formula	space group	system	theory	remark	result	observed
tetragonal AsSbOS₂	P4/nmm, No. 129	-	r²SCAN+rVV10	doubtful: it includes the strain energy of another functional's geometry	ΔHf -0.40 eV per atom	-
orthorhombic Mg₅TeSe₄	Immm, No. 71	-	PBEsol	-	calculated Eg^dir 0.908 eV	-
tetradymite-type Sb₂SeTe₂	R-3m, No. 166	-	LDA	-	V/N 29.5 Å³/atom	volume = 30.32 Å³/atom (302 K, diffraction)
rhombohedral BaRhCu₂	R3m, No. 160	-	PBEsol	-	density of states within about 0.2 eV of the Fermi energy 0.495 states/eV per atom; average electron speed at the Fermi level 5.109 10⁵ m/s; Hill-averaged shear modulus GH 25.08 GPa; Young's modulus E in the Hill approximation 67.07 GPa; C11 160.5 GPa; C12 62.23 GPa	-
ZrAl2Ge	I4/mmm	-	PET-OMAD-S (machine-learned potential)	-	Hill-averaged shear modulus GH 67.91 GPa; Young's modulus E in the Hill approximation 167.6 GPa; C11 197.4 GPa; C12 112.2 GPa; C13 34.94 GPa; C33 197.9 GPa	-
Al6P3As2Sb	P3m1	-	PET-MAD-S 1.6 (machine-learned potential)	without LO-TO splitting	highest phonon wavenumber at q = 0 (without LO–TO splitting) 458 cm⁻¹	-
orthorhombic Na₂CdBr₄	Cmmm, No. 65	-	PBEsol	-	V/N 29.0 Å³/atom	-
Mn2Fe2Ni	I4mm	+0.5% uniaxial strain along [001]	SevenNet-0 (machine-learned potential)	-	lowest zone-center optical phonon frequency (negative if imaginary) 126.7 cm⁻¹	-
monoclinic In₂Ga₂Se₃Te	Cm, No. 8	+1% (100) biaxial strain	rVV10	without LO-TO splitting	highest phonon wavenumber at q = 0 (without LO–TO splitting) 256 cm⁻¹	-
tetragonal BaCu₂O₂	I4₁/amd, No. 141	-	r²SCAN+D3(BJ)	-	V/N 16.2 Å³/atom	volume = 16.48 Å³/atom (diffraction)
α-lithium oxide	-	uniaxial strain ∥ [001]: -0.5%	HSE06	-	calculated Eg^dir 7.080 eV	-
β-beryllium oxide	-	-	RPA@r²SCAN	-	ΔHf -3.05 eV per atom	BeO (wurtzite, P63mc): formation enthalpy = -609.6 kJ/mol, or -3.159 eV/atom (298 K)
BeZn3Se4	Pm	-	r2SCAN	-	low-frequency dielectric constant 8.9	-
orthorhombic InGa₃SbAs₃	Amm2, No. 38	under 1 GPa pressure	PBEsol	-	calculated energy gap 0.00 eV	-
GeP	C2/m	-	rVV10	-	V/N 22.6 Å³/atom	-
tetragonal MgHfSb	P4/nmm, No. 129	-	PBEsol	-	V/N 22.2 Å³/atom	-